Simulation summary

ZrAl2Pb in Pmm2 (on the lattice of ZrAl2Sn) was studied in GGA-PBE, where its nearest-neighbor distance averaged over all atoms equals 2.933 angstrom and its average Pb-site bond length (12 nearest neighbors) equals 3.074 angstrom. Within PET-OMat-S (machine-learned potential), zinc-blende CuI (remark: without LO-TO splitting) is found to have a top zone-centre optical mode of 123 cm^-1. Experimentally, it has a highest zone-centre phonon of 126 cm⁻¹ (300 K, inelastic neutron scattering). Within SevenNet-0 (machine-learned potential), MgAl2ZrO6 in Imm2 is found to have an enthalpy of formation of -2.98 eV per atom. Within DFT-LDA, PbPt<sub>2</sub>O<sub>3</sub> in Cmmm, orthorhombic is found to have an electronic density of states near the Fermi level (within about 0.2 eV) of 0.486 states/eV per atom.